Formula & Symmetry & Case & Theory & Remark & Result & lab value \\
\hline
CaSr₂BaSeS₃ & Pm, no. 6 & - & PET-OMat-S (machine-learned potential) & - & volume 29.2 Å³ per atom & - \\
Sc₂Ca₂O₅ & C2/m, no. 12 & - & DFT (PBEsol) & - & static permittivity 16.6 & - \\
NbSi₅C₆ & P3m1, no. 156 & - & r²SCAN+D3(BJ)-ATM & - & density of states within about 0.4 eV of the Fermi level 0.181 states/eV per atom & - \\
InIr₄Y & F-43m, no. 216 & on the lattice of YNi4In & r²SCAN+rVV10 & - & density of states within about 0.2 eV of the Fermi level 0.689 states/eV per atom & - \\
Sc₂O & P6₃mc, no. 186 & - & HSE06 hybrid DFT & doubtful: it includes the strain energy of another functional's geometry & energy of formation -1.97 eV per atom & - \\
calcium disilicide (CaSi₂) & P4₃32, no. 212 & on the lattice of BaSi2 & rSCAN & - & calculated band gap 0.00 eV & unstrained CaSi2 (Cc type, tetragonal): band gap 0 eV (a metal, no gap) \\
arsenic selenide (As₂Se₃) & P-3m1, no. 164 & at 4 GPa & rev-vdW-DF2 & - & volume 21.8 Å³ per atom & As2Se3 (P21/c) at ambient pressure: volume 25.62 Å³/atom (diffraction) \\
Ni₃MnS₄ & P-43m, no. 215 & - & DFT-LDA & - & calculated band gap 0.00 eV & - \\
Ni₄Y₂Ge₂SbAs & Amm2, no. 38 & - & r2SCAN meta-GGA & - & longitudinal speed of sound in a polycrystal 4.902 km/s; transverse speed of sound in a polycrystal 2.423 km/s; elastic Debye temperature 316.4 K & - \\
W₂NbTaC₂ & P3m1, no. 156 & - & LDA+SOC & - & density of states within about 0.2 eV of the Fermi level 0.351 states/eV per atom & - \\
chromium diselenide (CrSe₂) & P-3m1, no. 164 & - & r²SCAN+rVV10 & - & lattice constant a 3.517 Å; lattice constant c 5.672 Å; density 5.738 g/cm³; mean distance to the nearest neighbour 2.486 Å & a = 3.399, c = 5.915 Å (octahedral coordination) \\
Co₃HfB & Pm-3m, no. 221 & - & HSE06 hybrid DFT & - & volume 11.0 Å³ per atom & - \\
Ga₂In₂LuN₅ & Imm2, no. 44 & - & PET-MAD-S 1.6+D3(BJ) (machine-learned potential) & - & lowest optical phonon at the zone centre (negative if imaginary) 75.64 cm⁻¹; mean lattice thermal conductivity at 300 K 44.38 W/(m K); mean lattice thermal conductivity at 300 K with a single isotope of each element 45.85 W/(m K) & - \\
ZnHg₂SnTe₄ & Pmm2, no. 25 & - & r2SCAN meta-GGA & doubtful: the gap is so narrow that the bands may be crossed or inverted & calculated band gap 0.04 eV & - \\
Rb2GaH5 & I4mm & - & HSE06 hybrid DFT & - & energy of formation -0.14 eV per atom & - \\
SrCaBi4O8 & Cm & +1.2% biaxial strain in the (100) plane & PET-OMAD-S+D3(BJ) (machine-learned potential) & without LO-TO splitting & top optical phonon 654 cm⁻¹ & - \\
Cu3Sb & I4/mmm & on the lattice of Ni3Sb & r2SCAN meta-GGA & - & density of states within about 0.2 eV of the Fermi level 0.338 states/eV per atom; mean Fermi velocity 8.555 10⁵ m/s; Drude plasma energy (mean over directions) 8.044 eV; Drude plasma energy (in the basal plane) 8.044 eV; Drude plasma energy (along c) 8.044 eV; resistivity times mean free path, ρλ (mean over directions) 7.505 10⁻¹⁶ Ω m² & - \\
B2 ruthenium aluminide & - & -3% uniaxial strain along [111] & rev-vdW-DF2 & - & density of states within about 0.2 eV of the Fermi level 0.774 states/eV per atom; mean Fermi velocity 5.653 10⁵ m/s; energy relative to the unstrained cell 13.28 meV/atom; uniaxial stress, positive in tension -10.97 GPa & - \\
NaRbSb₂S₄ & C2, no. 5 & - & HSE06 hybrid DFT & - & calculated smallest direct gap 2.330 eV & - \\
CdPb₂SSe₂ & Imm2, no. 44 & - & DFT (PBEsol) & doubtful: the gap is so narrow that the bands may be inverted & mean electron mass 0.17 electron masses & - \\
Ir₄CaSrGe₄ & Cmmm, no. 65 & - & r²SCAN+SOC & - & energy of formation -0.70 eV per atom & - \\
SnTa₃ & Cmcm, no. 63 & - & PET-OMat-S (machine-learned potential) & - & lowest optical phonon at the zone centre (negative if imaginary) -71.98 cm⁻¹ & - \\
Pd3In & Pm-3m & -1% uniaxial strain along [001] & DFT-LDA & without LO-TO splitting & top optical phonon 215 cm⁻¹ & - \\
Li6SbO5I & F-43m & - & DFT (PBEsol) & - & bulk modulus 54 GPa & - \\
In5AlN6 & P-4m2 & - & r2SCAN meta-GGA & without LO-TO splitting & top optical phonon 658 cm⁻¹ & - \\
silver(I,III) oxide (AgO) & P4₂/mmc, no. 131 & - & PET-OMAD-S (machine-learned potential) & without LO-TO splitting & top optical phonon 483 cm⁻¹ & - \\
GaIn₅P₅As & P3m1, no. 156 & - & r2SCAN meta-GGA & - & calculated band gap 0.53 eV & - \\
RuTiAl & I4mm & - & SevenNet-l3i5 (machine-learned potential) & - & shear modulus (Hill average) 22.60 GPa; Young's modulus (Hill average) 64.66 GPa; elastic constant C11 185.0 GPa; elastic constant C12 174.7 GPa; elastic constant C13 129.1 GPa; elastic constant C33 177.3 GPa & - \\
MgCs₂GeCl₆ & Fm-3m, no. 225 & - & WC & - & mean electron mass 0.40 electron masses & - \\
N2O & Pnma & at 2 GPa & r²SCAN+D3(BJ) & without LO-TO splitting & top optical phonon 2350 cm⁻¹ & - \\
GaBNP & P3m1 & -2.4% biaxial strain in the (0001) plane & DFT (PBEsol) & - & lowest optical phonon at the zone centre (negative if imaginary) 157.3 cm⁻¹; mean lattice thermal conductivity at 300 K 180.6 W/(m K); lattice thermal conductivity across the c axis at 300 K 210.1 W/(m K); lattice thermal conductivity along the c axis at 300 K 121.8 W/(m K); mean lattice thermal conductivity at 300 K with a single isotope of each element 195.8 W/(m K) & - \\
ZrMo₂CN₂ & P3m1, no. 156 & - & LDA (VWN) & - & density of states within about 0.2 eV of the Fermi level 0.506 states/eV per atom & - \\